First-principles data

- La5 Pb4 [C2/m]: BEEF-vdW (remark: doubtful: it includes the strain energy of another functional's geometry) enthalpy of formation -0.53 eV atom⁻¹; vs measured: La5 Pb4 (Pnma): formation enthalpy -622 kJ/mol, or -0.716 eV per atom (give or take 0.022, at 300 K, by direct isoperibol calorimetry)
- Be1 Pb1 S2 [R-3m], under 1.5 GPa pressure: r2SCAN meta-GGA lattice parameter along the a axis 3.620 Å, lattice constant c 19.44 Å, crystal density 6.328 g/cm^3, ⟨d_NN⟩ 2.537 Å, mean bond length between the Be site and its 6 nearest neighbours 2.408 Å
- Ag1 Pt7 [Fm-3m]: DFT (PBEsol) compression modulus 266 GPa
- Ge2 La1 Pt2 Ti1 [P-3m1], cell parameters taken from LaTiNi2Ge2: BLYP N(E) within ~0.2 eV of E_F 0.602 states/eV per atom